{"formula": "yttrium fluoride (YF₃)", "sg": "P6₃/m, #176", "xc": "an estimate of Ce³⁺'s light (PBEsol ΔSCF and a learned potential's force constants)", "estimated Stokes shift of the Ce³⁺ emission [eV]": 0.17, "estimated FWHM of each of the two Ce³⁺ emission bands at room temperature [meV]": 165}
{"formula": "KCuSc₂Te₄", "sg": "P2/m, #10", "xc": "r²SCAN+rVV10", "calculated band gap [eV]": 0.46}